S₄TaW in P-6m2, arsenic dopant on a sulfur site (As(S)) (next to 3 Ta), 1 in 16
functional: rev-vdW-DF2
lattice constant a: 3.243 Å
lattice constant c: 12.41 Å
mean distance from the doped site to its 3 nearest neighbours: 2.626 Å
change in volume per atom: 0.673 %

CdHg2Te3 in P3m1
functional: r2SCAN
lattice constant a: 4.649 Å
lattice constant c: 11.37 Å

CuAu-ordered AlGaN₂
functional: PBEsol
lattice constant a: 3.142 Å
lattice constant c: 4.424 Å

Cd₃SSe₂ in P-3m1, aluminum dopant on a cadmium site (Al(Cd)) (next to 6 Se), 1 in 12
functional: PBE
lattice constant a: 3.977 Å
lattice constant c: 9.739 Å
mean distance from the doped site to its 6 nearest neighbours: 2.680 Å
change in volume per atom: -1.278 %

MnPtS4 in P2/m
functional: rev-vdW-DF2
lattice constant a: 5.111 Å
lattice constant b: 3.471 Å
lattice constant c: 6.013 Å
density: 5.887 g/cm³
mean distance to the nearest neighbour: 2.349 Å
β of the conventional cell: 90.03 °

CdZn5Se5Te in Cm
functional: r2SCAN
lattice constant a: 15.24 Å
lattice constant b: 4.104 Å
lattice constant c: 9.830 Å
β of the conventional cell: 105.7 °

rock-salt VC in Fm-3m, Ti substituting for V, 25% Ti
functional: LDA
lattice constant a: 4.129 Å
mean distance from the doped site to its 6 nearest neighbours: 2.064 Å
change in volume per atom: 3.021 %

CGePbTe in P3m1
functional: rev-vdW-DF2
lattice constant a: 3.307 Å
lattice constant c: 9.161 Å
density: 8.026 g/cm³
mean distance to the nearest neighbour: 2.300 Å
mean spacing of the layers: 9.161 Å

NbS₄Se₄W₃ in P3m1
functional: PBE+D3(BJ)
lattice constant a: 3.244 Å
lattice constant c: 24.86 Å

PtSnTe₄ in P2/m
functional: PBE+D3(BJ)
lattice constant a: 5.375 Å
lattice constant b: 4.142 Å
lattice constant c: 7.267 Å

Be₂Si₂TaY in P-3m1
functional: PBEsol
lattice constant a: 3.709 Å
lattice constant c: 7.305 Å

HfTiCu2Si4 in P4mm
functional: PBE
lattice constant a: 3.642 Å
lattice constant c: 8.774 Å
density: 6.645 g/cm³
mean distance to the nearest neighbour: 2.524 Å
mean distance from Ti to its 12 nearest neighbours: 2.740 Å

AuPt in R-3m
functional: r2SCAN
lattice constant a: 2.831 Å
lattice constant c: 14.12 Å

AlAs₂Ga in C2
functional: PBE
lattice constant a: 12.87 Å
lattice constant b: 5.747 Å
lattice constant c: 8.140 Å
β of the conventional cell: 108.5 °

cesium bisulfate in P2₁/c
functional: PBE
lattice constant a: 8.404 Å
lattice constant b: 5.988 Å
lattice constant c: 11.32 Å
β of the conventional cell: 120.1 °
experimental value: a = 7.781, b = 8.147, c = 7.722 Å (single crystal, single-crystal X-ray diffraction, on the paper's own axes)

Ge₃Si₂Sn in Pmn2₁
functional: r2SCAN
lattice constant a: 4.051 Å
lattice constant b: 12.21 Å
lattice constant c: 5.707 Å
density: 4.619 g/cm³
mean distance to the nearest neighbour: 2.430 Å
shortest distance between two atoms other than H: 2.384 Å